Computed values

- Sc2VTe4 (Cm): r2SCAN+rVV10 formation energy -1.2 eV/atom
- LiTl2FeCl6 (P4/mbm, #127), transition: Néel: r2SCAN+U+rVV10 fit to orders, Monte Carlo Néel temperature by the fit to orders 226 K
- NbBr2Cl2 (P-1, #2): r2SCAN+D4 density 3.82 g/cm³, energy above competing phases 59 meV/atom
- Ga5Al7O18 (P1, #1): r2SCAN volume 9 Å³/atom
- BaCaGd2O5 (Cmcm): PBE largest atomic moment 6.76 μB, magnetisation 0.00 T, lead of parallel spins over the best other order -5 meV per magnetic atom
- La2Co2O5 (Ima2, #46): r2SCAN spin polarisation of a current along its best direction 0.0 %, largest altermagnetic splitting 0.00 eV, mean altermagnetic splitting 0.000 eV, lead of the best altermagnetic order over the best other -14.3 meV per magnetic atom
- HgCoF5 (C2/c): r2SCAN+U computed band gap 2.1 eV
- YTi3Pt (P4/nmm, #129): optB86b-vdW computed band gap 0.0 eV
- WCoSi (Ama2, #40): r2SCAN shear modulus 186 GPa, Young's modulus 464 GPa
- Sr14(O2)15 (P-1, #2): r2SCAN density 4.39 g/cm³, energy above competing phases 28 meV/atom, cohesive energy 4.48 eV/atom
- Mg2PbN (P63/mmc, #194): r2SCAN volume 18 Å³/atom
- LuBiO3 (Pnma, #62): r2SCAN net magnetic moment 0.0 μB/atom
- KLuHf2O6 (Pmn21): PBE net magnetic moment 0.0 μB/atom
- GdPtGe (Pnma, #62): r2SCAN volume 20 Å³/atom
- TlCuW2O8 (P-1, #2): HSE06 computed least direct gap 0.80 eV
- K4Ni3F12 (P4/mmm, #123): r2SCAN+U computed least direct gap 1.48 eV
- CaNb3O6 (Immm, #71): r2SCAN centre of the filled O p states -6.00 eV
- CsSrSb (P4/nmm, #129): the RPA on the volume (on PBEsol's orbitals) volume by the RPA 46.66 Å³ per atom
- Mg2ThI6 (P3m1, #156): r2SCAN+rVV10 volume 35 Å³/atom
- RbNa7Co2O6 (C2/m, #12): PBE largest atomic moment 2.16 μB, magnetisation 0.00 T, lead of parallel spins over the best other order -12 meV per magnetic atom
- RbPaSe3 (Pm-3m, #221): r2SCAN volume 33 Å³/atom
- PdInGa (P4/nmm, #129): r2SCAN volume 19 Å³/atom
- GaGeTe (R-3m), start: r²SCAN: G₀W₀@r2SCAN least direct gap by G0W0 from r2SCAN 1.10 eV, excess of the least direct gap over the band gap by G0W0 from r2SCAN 0.00 eV
- CsLu3O4Br2 (P4/mmm, #123): r2SCAN+rVV10 net magnetic moment 0.0 μB/atom
- La3EuO4Se2 (P3m1, #156): the Hubbard-I limit (on PBEsol, with multiplets scaled to measurement) valence of the lanthanide in the Hubbard-I limit 3, charge-transfer energy from the filled bands to the 4f shell 2.1 eV
- AgHgSCl (P2/m, #10): r2SCAN+rVV10 density 6.47 g/cm³, energy above competing phases -19 meV/atom, cohesive energy 2.56 eV/atom
- LuCuS2 (P21/c, #14): PBE computed band gap 1.3 eV
- As2SeS2 (C2, #5): rev-vdW-DF2 density 4.03 g/cm³, energy above competing phases 8 meV/atom
- TlSe-type thallium indium diselenide: PBE computed least direct gap 0.74 eV; vs experiment: smallest direct gap 1.36 eV (TlSe type, single crystal, forbidden direct transition, extrapolated to zero pressure, optical absorption)
- Ta4Fe7Si6 (Im-3m, #229): PBE computed band gap 0.0 eV
- Cr3FeB2 (Fdd2): PBE formation energy -0.4 eV/atom
- Cs3Sr2H7 (I4/mmm, #139): PBE density 3.18 g/cm³, energy above competing phases 20 meV/atom, cohesive energy 2.10 eV/atom